First-principles data

Crystal  Space group  System  Theory  Average volume per atom [Å³/atom]  expt.
HfZr2GeO8  No. 35  -  r²SCAN  11.9  -
B2PN  P-4m2  -  HSE  8.6  -
magnesium gold arsenide (Mg2AuAs)  No. 225  -  r²SCAN  18.5  -
A15 Nb3In  -  -  HISS  18.4  volume = 18.64 Å³/atom (diffraction)
iron cobalt boride (Fe2CoB2)  No. 10  -  GGA-PBEsol  8.4  -
AgAlTe2 (silver aluminum ditelluride)  No. 122  at 8 GPa  r²SCAN  27.1  AgAlTe2 (I-42d) at ambient pressure: volume = 29.31 Å³/atom (diffraction)
Ba2BN2Cl  No. 166  -  LAK  24.8  -
TaNb2Au6  R-3m  -  r²SCAN  17.2  -
LaCu2InO4  P-3m1  -  HSE  16.0  -
MgTiCu4  F-43m  -  GGA-PBEsol  13.4  -
CuAlGaO4  Imma  -  HSE  9.8  -
L10 NiFe  -  -3% strain applied along the [100] axis  LDA  10.1  unstrained NiFe (P4/mmm): volume = 11.49 Å³/atom (diffraction)
cerium tin oxide (Ce3SnO8)  No. 221  -  MACE-MPA-0 (machine-learned potential)  13.1  -
InAl3SbAs3  No. 156  under biaxial strain of +3% in the (10-10) plane  optB88-vdW  27.8  -
ordered Sc0.75Al0.25N  No. 221  -  GGA-PBEsol  10.6  -
LiYTe2  I41/amd  -  r²SCAN  29.1  -